Simulation summary

hexagonal ScAuGe (P-6m2) by r²SCAN => volume 18.6 Å³ per atom; vs measured: ScAuGe (P63mc): volume 18.34 Å³/atom (diffraction)
LiMgIr2 (Fm-3m) by PBE => volume 13.9 Å³ per atom
hexagonal Ti$_{2}$P (P-62m) by r²SCAN => plasma energy in r2SCAN 2.26 eV, resistivity at 300 K of a square wire 8 nm wide in r2SCAN 156.8 μΩ cm, phonon-limited resistivity at 77 K by Ziman's formula in r2SCAN 14.97 μΩ cm, rise of the phonon-limited resistivity with temperature at 300 K 0.39 % per K, Drude lifetime of the electrons at 300 K in r2SCAN 6.5 fs, ratio of the highest to the lowest resistivity by direction in r2SCAN 1.48
cubic RuZn$_{3}$ (Pm-3m) by isotropic Eliashberg theory in PBEsol => superconducting temperature by isotropic Eliashberg theory 0.2 K
La3Sb2Te (Immm) by PBEsol => logarithmic mean energy of the phonons that couple 12.7 meV, product of λ and the phonons' mean square energy 36 meV²
NaPtSb (P63mc) by r2SCAN+rVV10 => magnetic moment 0.00 μB per atom
rhombohedral MgZnGeTe$_{3}$ (R3m) by HSE06 => calculated least direct gap 2.25 eV
WOCl4 (I4) by r²SCAN => electronic permittivity 3.94
tetragonal Lu$_{4}$ReTe$_{2}$ (P4/mmm) by r2SCAN+rVV10 => formation energy -0.37 eV per atom
trigonal TiP$_{2}$O$_{6}$F$_{2}$ (P-3m1) by r2SCAN+rVV10 => lowest optical vibration at Γ -45 cm⁻¹, highest vibration at Γ, with the longitudinal shift 1297 cm⁻¹
tetragonal Ca$_{4}$NiBN$_{4}$ (P4/mmm) by r²SCAN => density 3.25 g/cm³, cohesive energy 4.92 eV/atom, states at Fermi level 0.211 per eV per atom
orthorhombic AgAuCl$_{2}$ (Pccm) by vdW-DF-cx => energy above competing phases 37 meV/atom